DFT results

| Formula | Space group | Case | measured | Method | Remark | Theoretical band gap [eV] |
|---|---|---|---|---|---|---|
| alumotantite (AlTaO4) | - | - | - | HSE06@PBE | - | 5.29 |
| AsPN2I4 | Cm | - | - | HSE06 | - | 1.96 |
| HfZrO4 | P-4m2 | - | - | r²SCAN | - | 4.84 |
| SnGeSi2O8 | Cmmm | +1.6% biaxial strain in the (001) plane, other dimensions held | - | HSE03 | - | 3.39 |
| Rh2Co3Cu3Al8 | Pmm2 | under +1.12% shear between [100] and [010] | - | PBEsol | - | 0.00 |
| ZnF2 | Fm-3m | - | ZnF2 (P42/mnm): band gap = 7.0 eV | PBE | - | 3.24 |
| Al2TeSe | P-6m2 | under +4.5% shear between [11-20] and [0001] | - | GW (G0W0@PBE) | - | 1.53 |
| Mo4S6SeTe | Pm | +1.5% shear strain between [010] and [001] | - | GFN1-xTB (tight binding) | doubtful: it relaxed to a cell whose proportions differ from the given one's by over 8% | 0.70 |
| WMoSe2Te2 | P3m1 | - | - | r²SCAN | - | 0.53 |
| Sr3ZrTi2O9 | Cmmm | (001) biaxial strain, ε∥ = -2.25%, ε⊥ = 0 | - | PBE+U | - | 2.53 |
| GaAlO3 | Pm-3m | - | GaAlO3 (alloy, R-3c): band gap = 6.45 eV (film, XPS energy-loss onset) | PBE+rVV10L | - | 0.00 |
| PdNi2Si6 | I4/mmm | at 4.5 GPa | - | revTPSS | - | 0.00 |
| RbLiTa2O6 | P4/mmm | - | - | PBEsol | - | 2.11 |
| CdHg2Se3 | P3m1 | - | - | HSE06 | - | 0.32 |
| 3R-CuGaO2 | - | - | band gap = 2.55 eV (powder, optical absorption) | r²SCAN | - | 1.28 |
| MgAl2N2 | R-3m | same cell size and shape as MgIn2N2 | - | PBE+D3 | - | 0.39 |
| SnGeSb4Te8 | C2/m | - | - | GLLB-SC | - | 0.35 |
| BiSbSe3 | - | ultrathin sheet | - | PBE0@PBE | - | 1.73 |
| Cu2CdSnTe2S2 | Fmm2 | - | - | HSE06+D3(BJ)-ATM | - | 0.51 |
| SnSi5C6 | P3m1 | - | - | GW (G0W0@PBEsol) | - | 1.43 |
| Nb2AsP | Imm2 | -1% biaxial strain in the (100) plane | - | PBE+SOC | - | 0.00 |
| InSe | - | ultrathin sheet | - | r²SCAN+D4 | - | 2.02 |
| AgThCuS3 | Cmcm | same cell size and shape as KThCuS3 | - | PBEsol | - | 1.73 |
| Na3Cl2F | I4/mmm | same cell size and shape as Ag3Cl2F | - | HSE06@PBE | - | 6.48 |
| tetragonal BaNi2As2 | I4/mmm | uniaxially strained by -2.4% along [110] | unstrained BaNi2As2 (I4/mmm): band gap = 0 eV (metallic, no gap) | PBEsol | - | 0.00 |
| Ti3Hf2C2N3 | R3m | under biaxial strain of -1.2% in the (0001) plane | - | r²SCAN | - | 0.00 |
| CoPdCu | P-3m1 | under biaxial strain of -0.75% in the (0001) plane | - | PBEsol | - | 0.00 |
| ScInN2 | P3m1 | under biaxial strain of -2% in the (0001) plane | - | GW (G0W0@PBE) | - | 2.15 |
| Pb2ZrTiO6 | Amm2 | - | - | HSE06 | - | 3.33 |
| cubic SnO2 | Pa-3 | under biaxial strain of +2% in the (111) plane | unstrained SnO2 (rutile, P42/mnm): band gap = 3.5 eV | PBE0@PBE | - | 2.11 |
| In2GaYN4 | I-4 | - | - | mBJ | - | 2.14 |
| InGaN2 | P3m1 | - | In0.5Ga0.5N (alloy, wurtzite, P63mc): band gap = 1.75 eV (film, 295 K, optical absorption) | PBEsol | - | 0.17 |